First-principles data

We ran GGA-PBE on ilmenite CdSnO3 (remark: doubtful: it includes the strain energy of another functional's geometry) and found that its enthalpy of formation is -1.42 eV atom⁻¹.
We ran LDA on LiGaO2 (P63/mmc, no. 194) and found that its enthalpy of formation is -2.13 eV atom⁻¹.
When HfZrC2 (Cm) is calculated with GGA-PBE, the enthalpy of formation is -0.97 eV atom⁻¹.
When Ag3Sb (Pmmn) is calculated with GGA-PBEsol, the enthalpy of formation is 0.01 eV atom⁻¹. Experiment gives it a formation enthalpy of 1.13 kJ/mol (powder, EMF of galvanic cells).
We ran PW91 on Ta2TiCo9 (P-3m1, no. 164) (remark: doubtful: it includes the strain energy of another functional's geometry) and found that its enthalpy of formation is -0.23 eV atom⁻¹.
We ran PET-OMat-S (machine-learned potential) on InAlN2 (P3m1, no. 156) and found that its enthalpy of formation is -0.60 eV atom⁻¹.
When In4AlP3Sb2 (Cm, no. 8) is calculated with GGA-PBE (remark: doubtful: it includes the strain energy of another functional's geometry), the enthalpy of formation is -0.19 eV atom⁻¹.
When VSnS2Se2 (P-3m1, no. 164) is calculated with WC (remark: doubtful: it includes the strain energy of another functional's geometry), the enthalpy of formation is -0.54 eV atom⁻¹.